{"formula": "Tl₆MnCl₈", "sg": "#225", "xc": "r2SCAN+U+rVV10", "volume [Å³/atom]": 33.0}
{"formula": "K₅SnSb₃", "sg": "#14", "xc": "r2SCAN+rVV10", "volume [Å³/atom]": 37.6, "lab value": "volume 37.59 Å³/atom (diffraction)"}
{"formula": "CeUH₂I₄", "sg": "#187", "xc": "r2SCAN+rVV10", "volume [Å³/atom]": 28.7}
{"formula": "Rh2GeSb", "sg": "Pmn21", "xc": "r2SCAN", "volume [Å³/atom]": 16.9}
{"formula": "CaGdAl₃O₇", "sg": "#4", "xc": "r2SCAN", "volume [Å³/atom]": 12.6}
{"formula": "YFeSb₂", "sg": "#129", "xc": "r2SCAN", "volume [Å³/atom]": 23.1}
{"formula": "SrAu", "sg": "#63", "xc": "r2SCAN", "volume [Å³/atom]": 29.5, "lab value": "SrAu (P21/m): volume 29.10 Å³/atom (diffraction)"}
{"formula": "Y₄Rh₃Au", "sg": "#123", "xc": "r2SCAN", "volume [Å³/atom]": 20.7}
{"formula": "Na₃AgH₄", "sg": "#31", "xc": "r2SCAN", "volume [Å³/atom]": 14.9}
{"formula": "Ni₂RuPt", "sg": "#119", "xc": "r2SCAN", "volume [Å³/atom]": 12.5}
{"formula": "SrLa₆OsBr₁₂", "sg": "#148", "xc": "r2SCAN+rVV10", "volume [Å³/atom]": 36.8}
{"formula": "Ti4MoRu3", "sg": "P4/mmm", "xc": "r2SCAN", "volume [Å³/atom]": 14.7}